First-principles data

According to HSE06, Br₄Cl₂RuTl₂ (No. 12) has a computed E_g of 1.1 eV.
According to r²SCAN, a neutral Nb-on-Ga antisite in Ba₂GaNbO₆ (No. 123) (40-atom cell, from the pure elements) has a ΔE_f of -2.6 eV.
At the GGA-PBEsol level, Ga5Al3Sb8 (Cm) shows a VRH shear modulus G of 30.56 GPa, a Young's modulus E in the Hill approximation of 76.88 GPa, a polycrystalline Poisson's ratio ν (Hill average) of 0.258 and an empirically estimated Vickers hardness of 4.614 GPa.
According to r²SCAN, the (101̄0) surface plane of ordered HfAs₀.₅P₀.₅ (No. 166) (4.3 Å film) has an electronic density of states near the Fermi level (within about 0.2 eV) of 0.557 states/eV per atom.
According to AM05, Pb replacing Te (site 1 of 5) in Ga₇Te₁₀ (No. 155) (1 in 20) (remark: doubtful: it includes the strain energy of another functional's geometry) has a substitution energy E_sub of 1.7 eV.
According to HSE06, S₃Sc₂ (No. 167) has a computed E_g of 2.6 eV. In experiments on S3Sc2 (Fddd), the band gap is 2.53 eV (powder, diffuse reflection spectroscopy).
According to r²SCAN, a neutral In monovacancy in HfInMn₄ (No. 216) (24-atom cell) has an electronic density of states near the Fermi level (within about 0.4 eV) of 0.624 states/eV per atom, a spin polarization near the Fermi level of -22.18 % and a maximum local spin moment of 3.723 μ_B.
At the HSE06 level, Zr2MnIr2CuAl2 (P-4m2) shows an electronic density of states near the Fermi level (within about 0.4 eV) of 0.258 states/eV per atom.